Computed values

With r²SCAN+D3(BJ), we obtain for AuCl3 (P21/c) a volume of 25.9 Å³ per atom. When it is measured, the volume is 26.81 Å³/atom (diffraction).
With PET-OMat-S (machine-learned potential), we obtain for V5Ru4Co (P4/mmm) (biaxial ε_∥ = -0.75%, (001) plane) a volume of 13.3 Å³ per atom.
Calculations on HfPd2In (P4/mmm) with HSEsol+SOC yield a volume of 17.6 Å³ per atom.
Calculations on sodium hexafluoroiridate(IV) (P-31m) (at 7.5 GPa) with HSE06 yield a volume of 12.0 Å³ per atom.
With r²SCAN+D3(BJ)-ATM, we obtain for Ba2UP2O10 (C2/m) (biaxial ε_∥ = +2.25%, (100) plane) a volume of 15.9 Å³ per atom. Experimentally, unstrained Ba2UP2O10 (C2/m) has a volume of 15.35 Å³/atom (293 K, diffraction).
With AM05, we obtain for thorium disulfide (P4/nmm) a volume of 22.1 Å³ per atom. Experimentally, ThS2 (Pnma) has a volume of 22.25 Å³/atom (diffraction).
With LDA, we obtain for platinum disulfide (R-3m) (at 8 GPa) a volume of 18.6 Å³ per atom. Experimentally, PtS2 (P-3m1) at ambient pressure has a volume of 18.26 Å³/atom (diffraction).
With r2SCAN, we obtain for YLuO3 (R-3c) a volume of 14.0 Å³ per atom.
With rigid-ion Morse (force field), we obtain for zinc metagermanate (R32) a volume of 9.6 Å³ per atom.
With PBEsol, we obtain for KZnP (P-6m2) a volume of 23.8 Å³ per atom. Experimentally, KZnP (P63/mmc) has a volume of 24.48 Å³/atom (diffraction).
Calculations on SnZn4SSe4 (R3m) with r²SCAN+rVV10 yield a volume of 19.5 Å³ per atom.
Calculations on TaNbVWTe8 (Cm) with rVV10 yield a volume of 27.3 Å³ per atom.
Calculations on Mn2Pd4InSn (R-3m) (FM) with PBEsol yield a volume of 15.7 Å³ per atom.
Calculations on Nb5Ge (P-62m) with r2SCAN yield a volume of 17.8 Å³ per atom.
Calculations on Ta3Co (Cmmm) (at 8 GPa) with r2SCAN yield a volume of 15.5 Å³ per atom.
With PET-OMat-S (machine-learned potential), we obtain for La5Ag2Sn (I4/mcm) a volume of 31.4 Å³ per atom.
With PET-OMat-S (machine-learned potential), we obtain for WCo2 (C2/m) (at 3 GPa) a volume of 12.1 Å³ per atom.
Calculations on V6NiP (Pm-3) with PET-OMat-S (machine-learned potential) yield a volume of 12.5 Å³ per atom.
With rev-vdW-DF2, we obtain for WSeTe (Cm) a volume of 23.6 Å³ per atom.
Calculations on SrCaLa2Ag2S6 (Pm) with HSE06 yield a volume of 24.5 Å³ per atom.
With r²SCAN+SOC, we obtain for Ti3Sn (Pm-3m) (biaxial ε_∥ = -1.2%, (110) plane) a volume of 17.6 Å³ per atom.
Calculations on IrNi3Pt6Al2 (P3m1) with r2SCAN yield a volume of 14.0 Å³ per atom.
Calculations on Hg2Mg5S4Se3 (R3m) with PET-OMAD-S (machine-learned potential) yield a volume of 24.8 Å³ per atom.
With r²SCAN+D3(BJ), we obtain for scandium dioxide (C2/m) (biaxial ε_∥ = -2.4%, (001) plane) a volume of 10.2 Å³ per atom.